Calculated properties

At the hybrid DFT (HSE06) level, MgGa<sub>4</sub>O<sub>7</sub> (C2/c, monoclinic) shows a calculated least direct gap of 4.51 eV and a calculated band gap with spin-orbit coupling of 4.51 eV.
At the hybrid DFT (HSE06) level, osmium(IV) chloride (Cmmm, orthorhombic) shows a calculated band gap of 1.9 eV.
At the hybrid DFT (HSE06) level, Sc(ClO4)2(OH)·H2O (P21/c) shows a calculated least direct gap of 6.56 eV and a calculated band gap with spin-orbit coupling of 6.56 eV.
According to r²SCAN+rVV10, the 155Gd Mössbauer spectrum of Sr3GdSb3 (Cc) has an isomer shift against a source in SmPd3 (Gd) of 0.51 mm/s, a quadrupole coupling (Gd) of -1.59 mm/s, a field gradient Vzz (Gd) of -3.62 ×10²¹ V/m² and a field gradient's asymmetry (Gd) of 0.42.
At the DFT (r2SCAN) level, lanthanum orthoniobate (Cmc2<sub>1</sub>, orthorhombic) shows a volume of 14 Å³ per atom. Experiment gives LaNbO4 (C2/c) a volume of 13.95 Å³/atom (diffraction).
According to DFT (r2SCAN), MgCuSn (P-62m) has a mean Bader charge (Mg) of 1.57 e, a mean Bader charge (Cu) of -0.93 e and a mean Bader charge (Sn) of -0.64 e.
At the DFT (r2SCAN) level, AuSc<sub>6</sub>Se<sub>3</sub>S<sub>2</sub> (C2/m, monoclinic) shows a field gradient Vzz (S) of 0.39 ×10²¹ V/m², a field gradient's asymmetry (S) of 0.39, a quadrupole coupling size (S) of 0.655 MHz and a highest NQR line (S) of 0.335 MHz.
At the DFT (r2SCAN) level, Gd2S3-type yttrium sesquioxide shows an electron mass (along a) of 0.68 m_e, an electron mass (along c) of 0.68 m_e and an electron mass (along b) of 0.73 m_e.
At the r²SCAN+U level, Ba2V5O8(PO4)4 (Cm) shows an energy above hull of 12 meV/atom and a density of 3.46 g/cm³.
At the DFT (r2SCAN) level, K<sub>3</sub>Na<sub>2</sub>TcO<sub>6</sub> (C2/m, monoclinic) shows an electron density of states mass of 3.0 m_e, an effective density of conduction states at 300 K of 1.3e+20 per cm³, a distance to the next conduction band of 0.21 eV, a hole mass of 6.7 m_e, a hole density of states mass of 9.7 m_e and an effective density of valence states at 300 K of 7.6e+20 per cm³.
At the DFT (r2SCAN) level, Cs<sub>2</sub>Na<sub>3</sub>InO<sub>4</sub> (P2<sub>1</sub>/c, monoclinic) shows a hole mass (at 2° from c) of 1.9 m_e and a hole mass (at 2° from the normal to the bc plane) of 16 m_e.
At the r²SCAN shifted to the HSE06 gap level, Na2RuO3 (C2/c) shows a refractive index at 589 nm (nearly perpendicular to the ab plane) of 2.16, a refractive index at 589 nm (at 30° from a) of 2.89 and a refractive index at 589 nm (at 31° from b) of 4.87.
According to DFT (r2SCAN), Sr<sub>3</sub>Ni<sub>2</sub>Sn<sub>3</sub> (C2/m, monoclinic) has a width of hyperbolic range of 0.00 eV and a mean interband ε2 from 800 to 2500 nm of 33.
According to r²SCAN + spin-orbit coupling, titanium(IV) oxide (Pnma, orthorhombic) has a r2SCAN gap with the coupling of 3.56 eV. Experimentally, TiO2 (phase not stated) has a band gap of 3.2 eV.
According to DFT (r2SCAN), Cu3V4S8 (Cm) has a mean Bader charge (Cu) of 0.57 e, a mean Bader charge (V) of 1.51 e and a mean Bader charge (S) of -0.97 e.
According to DFT (r2SCAN), Mg<sub>3</sub>CrPt<sub>12</sub> (P4/mmm, tetragonal) has a sizes of spin moments (with spin-orbit coupling, Cr) of 3.05 μB.